First-principles data

As measured, YCuSi (P63/mmc) has a volume of 18.49 Å³/atom (diffraction). Within r2SCAN+D3(BJ)-ATM, YCuSi (space group P6$_{3}$/mmc, #194) is found to have a volume of 18 Å³ per atom.

SrRbCl₃ (space group Pnma) was studied in HSE, where its volume equals 34 Å³ per atom.

Within GGA-PBEsol, Cs$_{2}$LiAgBr$_{2}$Cl$_{2}$ (space group Pmm2, #25) is found to have a volume of 31 Å³ per atom.

Ta$_{3}$VCu$_{2}$ (space group Amm2, #38) was studied in GGA-PBEsol, where its volume equals 15 Å³ per atom.

Ca2AuGa (space group Amm2) was studied in r²SCAN, where its volume equals 26 Å³ per atom.

ScFe$_{4}$P$_{2}$ (space group P4$_{2}$/mnm, #136) was studied in MACE-MPA-0 (machine-learned potential), where its volume equals 12 Å³ per atom.

Within HSE, CdN$_{6}$ (space group C2, #5) is found to have a volume of 16 Å³ per atom.

Within PET-OMAD-S (machine-learned potential), BaCa2Mg (space group P4/mmm) is found to have a volume of 40 Å³ per atom.

SrMg$_{5}$Se$_{2}$S$_{4}$ (space group C2, #5) was studied in PET-OMAD-S (machine-learned potential), where its volume equals 20 Å³ per atom.

Within GGA-PBEsol, CsMoO3 (space group P21/m) is found to have a volume of 24 Å³ per atom.

Within vdW-DF3-opt2, Hf$_{3}$S$_{4}$SeTe (space group Cm, #8) is found to have a volume of 24 Å³ per atom.

Within HSE, CaLaPtSi (space group Pm) is found to have a volume of 25 Å³ per atom.

TiRhCu2 (space group I4/mmm) was studied in r²SCAN, where its volume equals 13 Å³ per atom.

YZrCoNiAl (space group Pmm2, #25) was studied in GGA-PBEsol, where its volume equals 17 Å³ per atom.

Within r²SCAN, Sc$_{6}$IrTeSe (space group P$\bar{6}$2c, #190) is found to have a volume of 21 Å³ per atom.

Within PET-MAD-S 1.6 (machine-learned potential), Ti$_{4}$VAl (space group Amm2, #38) is found to have a volume of 16 Å³ per atom.

Within PET-OMAD-S+D3(BJ) (machine-learned potential), AuHgS (space group C2/m, #12) (remark: doubtful: it relaxed to a cell whose proportions differ from the given one's by over 8%) is found to have a volume of 22 Å³ per atom.

When NaCdAs (Pnma) is measured, the volume is 22.71 Å³/atom (diffraction). Within GGA-PBEsol, half-Heusler NaCdAs is found to have a volume of 23 Å³ per atom.

Within MACE-MPA-0 (machine-learned potential), Ta$_{4}$Rh$_{5}$In (space group P4/mmm, #123) is found to have a volume of 16 Å³ per atom.

Within SevenNet-0+D3(BJ) (machine-learned potential), Zn8Se4Te3S (space group R3m) is found to have a volume of 24 Å³ per atom.

Within r²SCAN, WTaPt$_{2}$ (space group C2/m, #12) is found to have a volume of 16 Å³ per atom.

ZrPt$_{2}$Se$_{5}$Te (space group Cm, #8) was studied in r2SCAN+D3(BJ), where its volume equals 24 Å³ per atom.

As measured, Eu2PBr (R-3m) has a volume of 30.39 Å³/atom (diffraction). Within GGA-PBEsol, Eu$_{2}$PBr (space group R$\bar{3}$m, #166) is found to have a volume of 27 Å³ per atom.

Within GGA-PBEsol, Ni3AuC (space group R-3m) is found to have a volume of 11 Å³ per atom.